DFT results

## tetragonal La2RhPt3Pb4 in P-4m2
r2SCAN results
remark: doubtful
D(E) averaged from about 0.2 eV below to about 0.2 eV above E_F: 0.621 states/eV per atom

## rhombohedral Mo3TaC2N2 in R-3m, using the Zr3TaC2N2 cell parameters
r2SCAN results
D(E) averaged from about 0.2 eV below to about 0.2 eV above E_F: 0.772 states/eV per atom

## rhombohedral Nb3CrN4 in R-3m, using the Hf3CrN4 cell parameters
PBEsol results
remark: doubtful
magnetization M: 0.29 μB per atom

## TiMoAs in P-62m
MACE-MPA-0 (machine-learned potential) results
Hill shear modulus: 79.14 GPa
isotropic Young's modulus in the Voigt–Reuss–Hill (VRH) scheme: 209.5 GPa
elastic tensor component C11: 311.6 GPa
elastic tensor component C12: 175.0 GPa
elastic tensor component C13: 134.2 GPa
elastic tensor component C33: 280.6 GPa

## monoclinic Ca2Pd2Ag in C2/c
PBEsol+SOC results
D(E) averaged from about 0.2 eV below to about 0.2 eV above E_F: 0.329 states/eV per atom

## monoclinic ScAsS2 in C2/c
OFR2 results
D(E) averaged from about 0.2 eV below to about 0.2 eV above E_F: 0.215 states/eV per atom

## C4Cl4S3 in P-1
rVV10 results
conduction-band effective mass: 1.83 m_0

## orthorhombic Zr2CoSi2 in Immm
MS1 results
remark: doubtful: it includes the strain energy of another functional's geometry
ΔH_f: -0.80 eV per atom

## Ti3AlN in Pm-3m
mBJ results
calculated bandgap energy: 0.00 eV

## MnCo2Bi3S6 in C2/m
MACE-MPA-0 (machine-learned potential) results
V/N: 20.9 Å^3/atom

## tetragonal BeZnPb2As4 in I-42m, using the BeZnSn2As4 cell parameters
PBEsol+D3 results
D(E) averaged from about 0.2 eV below to about 0.2 eV above E_F: 0.071 states/eV per atom

## monoclinic UCd2O5 in C2/c, biaxial ε_∥ = +3%, (001) plane
PBEsol results
strain energy E_s: 8.117 meV/atom
average in-plane stress (tensile positive): 3.134 GPa

## SAsF3 in Pnma
r2SCAN+D3(BJ) results
density: 2.691 g/cc
average nearest-neighbor distance: 1.684 Å
length of lattice vector a: 6.256 Å
b lattice parameter: 8.139 Å
lattice constant c: 7.950 Å
As-site bond distance averaged over the first neighbor shell: 1.962 Å

## triple perovskite barium nickel niobate
r2SCAN results
ΔH_f: -3.02 eV per atom

## monoclinic hafnium trisulphide in P21/m, under uniaxial strain of -0.5% in the [010] direction
HSE06+D3 results
calculated bandgap energy: 1.88 eV
experimental value: unstrained HfS3 (P21/m): band gap = 1.95 eV

## tetragonal NbRhNi2 in P4/mmm
PBEsol results
Debye temperature from elastic constants: 489.9 K

## monoclinic Ta3Si4Ge2 in C2
PET-OMAD-S (machine-learned potential) results
bulk elastic modulus: 173 GPa

## monoclinic Y2WMoSi2C in Cm, under uniaxial strain of +1% in the [001] direction
LDA results
D(E) averaged from about 0.2 eV below to about 0.2 eV above E_F: 0.275 states/eV per atom

## trigonal Sc4Sb2GeP in P-3m1
BEEF-vdW results
D(E) averaged from about 0.2 eV below to about 0.2 eV above E_F: 0.361 states/eV per atom

## TiAl3-type Pd3In, under uniaxial strain of -3% in the [100] direction
LDA results
D(E) averaged from about 0.2 eV below to about 0.2 eV above E_F: 0.505 states/eV per atom
average v_F: 5.389 10⁵ m/s

## orthorhombic HfCoGe in Pnma
AM05 results
D(E) averaged from about 0.4 eV below to about 0.4 eV above E_F: 0.693 states/eV per atom

## rhombohedral Ga2Se2S in R3m
r2SCAN+rVV10 results
remark: doubtful: the cells may differ in a second way, such as a distortion that only some of them made, so their differences needn't come from the stated change
ΔH_f: -0.66 eV per atom

## CdHg2Zn2S5 in R3m
r2SCAN results
bulk elastic modulus: 64 GPa

## NiIn5 in Pmma
LDA results
D(E) averaged from about 0.4 eV below to about 0.4 eV above E_F: 0.428 states/eV per atom